When Ga7PAs6 in R3m, rhombohedral (-3.6% biaxial strain parallel to (0001)) is calculated with GFN1-xTB (tight binding), the total energy per atom referenced to zero strain is 26.22 meV/atom and the mean in-plane stress (negative in compression) is -5.231 GPa.
When HgCd2S3 in P63mc, hexagonal (with the lattice vectors of HgZn2S3) is calculated with PBE+D3, the theoretical VBM–CBM gap is 0.98 eV.
We ran LDA on WSiO4 in Pnna, orthorhombic and found that its volume per atom is 12.2 Å³ per atom.
When TiNbN2 in I41/amd, tetragonal is calculated with LDA (remark: doubtful: it includes the strain energy of another functional's geometry), the formation energy per atom is -1.81 eV atom⁻¹.
When beta-Co (ferromagnetic (001) sheets with alternating magnetization) is calculated with PBEsol, the D(E) averaged from about 0.4 eV below to about 0.4 eV above E_F is 2.166 states/eV per atom and the max. atomic spin moment m_s is 0.000 μB. Experiment gives Co (cubic close-packed (fcc), nanocrystalline, Fm-3m) an ordered moment of 1.8 μB (film, 21.6 nm, for Co, 300 K, SQUID magnetometry).
When θ-Al2O3 in C2/m, monoclinic (+1.5% strain applied along the [010] axis) is calculated with rigid-ion Morse (force field), the total energy per atom referenced to zero strain is 1.871 meV/atom and the tension-positive uniaxial stress is 4.398 GPa.
When orthorhombic NiGe in Pnma (+2.4% uniaxial strain along [100], other dimensions held) is calculated with MACE-MPA-0 (machine-learned potential), the total energy per atom referenced to zero strain is 4.656 meV/atom and the tension-positive uniaxial stress is 4.405 GPa.
When Ge3Si3N8 in R3 is calculated with PBE, the CBM effective mass is 0.34 m0.
When NbMo3 in Cmmm, orthorhombic (+1% strain applied along the [010] axis) is calculated with PBEsol, the volume per atom is 15.8 Å³ per atom.
When Co2PtNiGe8 in C2/m (+0.8% biaxial strain in the (001) plane) is calculated with PET-OMat-S (machine-learned potential), the volume per atom is 16.1 Å³ per atom.
When tetragonal HfO2 (sheared by +3% between the [100] and [001] axes) is calculated with HSE06@PBE, the theoretical VBM–CBM gap is 6.51 eV. As measured, unstrained HfO2 (phase not stated) has a band gap of 5.8 eV (approximate).
We ran revTPSS on V2O5 in Pmma (on the lattice of Ta2O5) and found that its D(E) averaged from about 0.4 eV below to about 0.4 eV above E_F is 0.214 states/eV per atom.
We ran Tersoff (force field) on 4H-SiC in P63mc, hexagonal (+1.5% biaxial strain parallel to (0001)) and found that its total energy per atom referenced to zero strain is 8.355 meV/atom and its mean in-plane stress (negative in compression) is 8.386 GPa.
We ran r2SCAN on Cd2Sn2AsP3 in Cm and found that its mass density is 4.966 g/cc, its average nearest-neighbor distance is 2.529 Å, its a is 11.80 Å, its unit cell dimension b is 8.442 Å, its unit-cell parameter c is 8.460 Å and its lattice angle β of the conventional cell is 90.15 deg.
When Na6Cl5I in Cmmm is calculated with PBEsol, the a is 5.793 Å, the unit cell dimension b is 17.17 Å, the unit-cell parameter c is 5.784 Å, the mass density is 2.552 g/cc, the average nearest-neighbor distance is 2.796 Å and the minimum distance from I to its nearest neighbors is 2.892 Å.
When InB2AlP4 in Amm2 is calculated with PBEsol, the longest center-to-vertex distance in the B coordination polyhedron is 2.083 Å.
We ran PET-OMat-S+D3(BJ) (machine-learned potential) on Cd2PI in R3m, rhombohedral and found that its volume per atom is 31.2 Å³ per atom.
When Hf2TiNb2N5 in Immm, orthorhombic (+1.5% biaxial strain parallel to (010)) is calculated with PBEsol, the volume per atom is 10.9 Å³ per atom.
When Sc2In2AlGaN6 in Pm, monoclinic is calculated with PET-MAD-S 1.6 (machine-learned potential), the volume per atom is 10.9 Å³ per atom.
We ran PBE on InSn in P63/mmc, hexagonal and found that its mass density is 6.442 g/cc, its average nearest-neighbor distance is 3.123 Å, its a is 4.601 Å, its unit-cell parameter c is 6.566 Å and its mean In-site bond distance (CN = 8) is 3.163 Å.
When A15 V3Pb (+1.6% axial strain along [111] at fixed cross-section) is calculated with PBE, the D(E) averaged from about 0.2 eV below to about 0.2 eV above E_F is 1.367 states/eV per atom, the total energy per atom referenced to zero strain is 1.785 meV/atom and the tension-positive uniaxial stress is 2.333 GPa.
When ZrTiO4 in P-4m2 (at 8 GPa) is calculated with HSE06, the theoretical VBM–CBM gap is 4.02 eV. Experiment gives ZrTiO4 (alloy, Pbcn) at ambient pressure a band gap of 3.65 eV (diffuse reflectance at room temperature).
We ran PBEsol on spinel Y2CdS4 in Fd-3m, cubic (-1.5% biaxial strain parallel to (001)) (remark: doubtful) and found that its static dielectric constant ε_0 is 14.3.
We ran PBEsol on Sc4GaAl3N8 in Pm, monoclinic (+2% strain applied along the [100] axis) and found that its volume per atom is 10.1 Å³ per atom.